First-principles data

Compound; Space group; System; lab value; Method; Volume per atom [Å^3/atom]
ZnSbAs; P3m1; -; -; optB86b-vdW; 21.8
2H-Ge; -; -; Ge (Fd-3m): volume 22.63 Å³/atom (diffraction); DFT-PBEsol; 23.0
InAlPSb; R3m; -3.6% biaxial strain in the (0001) plane; -; DFT-PBEsol; 25.8
MgZn2S2Te; P3m1, No. 156; -; -; DFT-PBEsol; 23.2